Simulation summary

rhombohedral BaSc2O(BO3)2 (space group R32); r2SCAN meta-GGA; K/μ: 4.53; longitudinal sound velocity vL: 5.78 km/s; transverse sound velocity: 2.39 km/s; mean sound velocity vm: 2.70 km/s; TD: 308 K; κph,min: 0.86 W m-1 K-1
rhombohedral Pd3Zn3Al (space group R-3m); r2SCAN meta-GGA (remark: metallic, and in good metals electrons carry most of the heat); K/μ: 3.45; longitudinal sound velocity vL: 4.75 km/s; transverse sound velocity: 2.17 km/s; mean sound velocity vm: 2.45 km/s; TD: 293 K; κph,min: 0.82 W m-1 K-1
K3Na2SnP3 (space group Cmce); r2SCAN+rVV10; K/μ: 1.75; longitudinal sound velocity vL: 4.24 km/s; transverse sound velocity: 2.42 km/s; mean sound velocity vm: 2.68 km/s; TD: 266 K; κph,min: 0.56 W m-1 K-1
rhombohedral SrBiFeTiO6 (space group R3); r2SCAN+U; K/μ: 1.86; longitudinal sound velocity vL: 5.61 km/s; transverse sound velocity: 3.14 km/s; mean sound velocity vm: 3.50 km/s; TD: 450 K; κph,min: 1.2 W m-1 K-1
rhombohedral NiInO3 (space group R3c); r2SCAN+U (remark: metallic, and in good metals electrons carry most of the heat); K/μ: 2.40; longitudinal sound velocity vL: 6.06 km/s; transverse sound velocity: 3.14 km/s; mean sound velocity vm: 3.51 km/s; TD: 475 K; κph,min: 1.4 W m-1 K-1
monoclinic SrCuAlS3 (space group P2_1/m); r2SCAN meta-GGA; K/μ: 1.78; longitudinal sound velocity vL: 5.45 km/s; transverse sound velocity: 3.09 km/s; mean sound velocity vm: 3.44 km/s; TD: 381 K; κph,min: 0.90 W m-1 K-1
trigonal KGaPH (space group P3m1); r2SCAN meta-GGA; K/μ: 1.45; longitudinal sound velocity vL: 5.13 km/s; transverse sound velocity: 3.08 km/s; mean sound velocity vm: 3.40 km/s; TD: 374 K; κph,min: 0.86 W m-1 K-1
monoclinic Ca2HfVO6 (space group P2_1/c); r2SCAN+U; K/μ: 1.86; longitudinal sound velocity vL: 7.36 km/s; transverse sound velocity: 4.12 km/s; mean sound velocity vm: 4.58 km/s; TD: 601 K; κph,min: 1.7 W m-1 K-1
monoclinic HgS2O7 (space group P2_1/c); r2SCAN meta-GGA; K/μ: 2.37; longitudinal sound velocity vL: 2.76 km/s; transverse sound velocity: 1.44 km/s; mean sound velocity vm: 1.61 km/s; TD: 198 K; κph,min: 0.54 W m-1 K-1
hexagonal CsCuCl3 (space group P6_122); r2SCAN+rVV10; K/μ: 1.82; longitudinal sound velocity vL: 2.97 km/s; transverse sound velocity: 1.67 km/s; mean sound velocity vm: 1.86 km/s; TD: 186 K; κph,min: 0.40 W m-1 K-1 [expt.: CsCuCl3 (hexagonal perovskite, high-temperature phase, P63/mmc): transverse speed of sound 440 m/s (434 K, soft c44 mode, long-wavelength limit, just above Jahn-Teller transition, approximate, inelastic neutron scattering)]
orthorhombic K2PtS2 (space group Immm); r2SCAN meta-GGA; K/μ: 1.87; longitudinal sound velocity vL: 3.86 km/s; transverse sound velocity: 2.16 km/s; mean sound velocity vm: 2.40 km/s; TD: 247 K; κph,min: 0.54 W m-1 K-1
tetragonal La2IrPd3Al4 (space group P-4m2); r2SCAN meta-GGA (remark: metallic, and in good metals electrons carry most of the heat); K/μ: 4.26; longitudinal sound velocity vL: 4.33 km/s; transverse sound velocity: 1.83 km/s; mean sound velocity vm: 2.07 km/s; TD: 229 K; κph,min: 0.62 W m-1 K-1
stranskiite (CuZn2(AsO4)2); r2SCAN meta-GGA; K/μ: 2.18; longitudinal sound velocity vL: 5.25 km/s; transverse sound velocity: 2.80 km/s; mean sound velocity vm: 3.13 km/s; TD: 407 K; κph,min: 1.2 W m-1 K-1
orthorhombic BaAl2Te4 (space group Cccm); r2SCAN+rVV10; K/μ: 1.63; longitudinal sound velocity vL: 3.17 km/s; transverse sound velocity: 1.84 km/s; mean sound velocity vm: 2.04 km/s; TD: 185 K; κph,min: 0.35 W m-1 K-1
tetragonal Cu3In3SiSe8 (space group P-4); r2SCAN+rVV10; K/μ: 2.37; longitudinal sound velocity vL: 3.93 km/s; transverse sound velocity: 2.04 km/s; mean sound velocity vm: 2.28 km/s; TD: 235 K; κph,min: 0.53 W m-1 K-1
triclinic C7H6ClNO4S (space group P-1); r2SCAN+rVV10; K/μ: 2.42; longitudinal sound velocity vL: 3.77 km/s; transverse sound velocity: 1.95 km/s; mean sound velocity vm: 2.18 km/s; TD: 295 K; κph,min: 0.88 W m-1 K-1
monoclinic C5H4O3 (space group P2_1/c); r2SCAN+rVV10; K/μ: 2.28; longitudinal sound velocity vL: 3.84 km/s; transverse sound velocity: 2.02 km/s; mean sound velocity vm: 2.26 km/s; TD: 318 K; κph,min: 0.98 W m-1 K-1
orthorhombic Y4AuSe3 (space group Cmmm); r2SCAN meta-GGA (remark: metallic, and in good metals electrons carry most of the heat); K/μ: 1.99; longitudinal sound velocity vL: 4.29 km/s; transverse sound velocity: 2.35 km/s; mean sound velocity vm: 2.62 km/s; TD: 268 K; κph,min: 0.59 W m-1 K-1
FeRh2Pt (space group I-4m2); r2SCAN meta-GGA (remark: metallic, and in good metals electrons carry most of the heat); K/μ: 2.18; longitudinal sound velocity vL: 5.32 km/s; transverse sound velocity: 2.84 km/s; mean sound velocity vm: 3.17 km/s; TD: 393 K; κph,min: 1.1 W m-1 K-1
tetragonal Rh3Zn2 (space group P4/mmm); r2SCAN meta-GGA (remark: metallic, and in good metals electrons carry most of the heat); K/μ: 2.48; longitudinal sound velocity vL: 5.44 km/s; transverse sound velocity: 2.79 km/s; mean sound velocity vm: 3.12 km/s; TD: 391 K; κph,min: 1.1 W m-1 K-1
hexagonal ZrRhGa (space group P-62m); r2SCAN meta-GGA (remark: metallic, and in good metals electrons carry most of the heat); K/μ: 3.39; longitudinal sound velocity vL: 5.08 km/s; transverse sound velocity: 2.34 km/s; mean sound velocity vm: 2.63 km/s; TD: 306 K; κph,min: 0.82 W m-1 K-1
orthorhombic ordered Sr0.5Ca0.5Zn (space group Amm2); r2SCAN meta-GGA (remark: metallic, and in good metals electrons carry most of the heat); K/μ: 2.34; longitudinal sound velocity vL: 3.53 km/s; transverse sound velocity: 1.84 km/s; mean sound velocity vm: 2.06 km/s; TD: 200 K; κph,min: 0.43 W m-1 K-1
cubic Ca3Pd6Al2 (space group Im-3m); r2SCAN meta-GGA (remark: metallic, and in good metals electrons carry most of the heat); K/μ: 2.15; longitudinal sound velocity vL: 4.73 km/s; transverse sound velocity: 2.53 km/s; mean sound velocity vm: 2.83 km/s; TD: 313 K; κph,min: 0.75 W m-1 K-1
tetragonal La3Pt2Si2N3 (space group I4/mmm); r2SCAN meta-GGA (remark: metallic, and in good metals electrons carry most of the heat); K/μ: 2.21; longitudinal sound velocity vL: 5.26 km/s; transverse sound velocity: 2.80 km/s; mean sound velocity vm: 3.12 km/s; TD: 360 K; κph,min: 0.91 W m-1 K-1
6R-TaS2; r2SCAN+rVV10 (remark: metallic, and in good metals electrons carry most of the heat); K/μ: 1.44; longitudinal sound velocity vL: 3.79 km/s; transverse sound velocity: 2.28 km/s; mean sound velocity vm: 2.52 km/s; TD: 279 K; κph,min: 0.64 W m-1 K-1 [expt.: TaS2 (2H, P63/mmc): Debye temperature 236 K (calorimetric, specific heat)]
La2PdTe (space group Cmcm); r2SCAN+rVV10 (remark: metallic, and in good metals electrons carry most of the heat); K/μ: 2.66; longitudinal sound velocity vL: 3.65 km/s; transverse sound velocity: 1.83 km/s; mean sound velocity vm: 2.05 km/s; TD: 197 K; κph,min: 0.42 W m-1 K-1
cubic WMn4Ir (space group F-43m); r2SCAN meta-GGA (remark: metallic, and in good metals electrons carry most of the heat); K/μ: 1.65; longitudinal sound velocity vL: 5.17 km/s; transverse sound velocity: 2.99 km/s; mean sound velocity vm: 3.32 km/s; TD: 424 K; κph,min: 1.1 W m-1 K-1
rhombohedral Pd3CuSb8 (space group R-3); r2SCAN meta-GGA (remark: metallic, and in good metals electrons carry most of the heat); K/μ: 2.51; longitudinal sound velocity vL: 4.08 km/s; transverse sound velocity: 2.08 km/s; mean sound velocity vm: 2.33 km/s; TD: 244 K; κph,min: 0.57 W m-1 K-1
tetragonal LaZrAsO (space group P4/nmm); r2SCAN meta-GGA (remark: metallic, and in good metals electrons carry most of the heat); K/μ: 2.16; longitudinal sound velocity vL: 4.52 km/s; transverse sound velocity: 2.42 km/s; mean sound velocity vm: 2.70 km/s; TD: 290 K; κph,min: 0.68 W m-1 K-1
orthorhombic Ca2AuZn (space group Amm2); r2SCAN meta-GGA (remark: metallic, and in good metals electrons carry most of the heat); K/μ: 2.53; longitudinal sound velocity vL: 3.45 km/s; transverse sound velocity: 1.75 km/s; mean sound velocity vm: 1.97 km/s; TD: 199 K; κph,min: 0.45 W m-1 K-1
Zr2Ir2In (space group P4/mbm); r2SCAN meta-GGA (remark: metallic, and in good metals electrons carry most of the heat); K/μ: 2.78; longitudinal sound velocity vL: 4.57 km/s; transverse sound velocity: 2.25 km/s; mean sound velocity vm: 2.53 km/s; TD: 282 K; κph,min: 0.71 W m-1 K-1
triclinic C20H20Cu5N6O14 (space group P-1); r2SCAN+rVV10; K/μ: 1.95; longitudinal sound velocity vL: 3.93 km/s; transverse sound velocity: 2.17 km/s; mean sound velocity vm: 2.42 km/s; TD: 340 K; κph,min: 1.0 W m-1 K-1